In5Si in Cmmm, (111) surface / DFT (r2SCAN) (remark: perhaps lowered by a distortion) / surface energy γ: 0.2 J/m2
olivine-type Cd2GeO4 in Pnma / DFT (r2SCAN) / atomic volume: 14 Å^3/atom; vs experimental value: volume 13.54 Å³/atom (diffraction)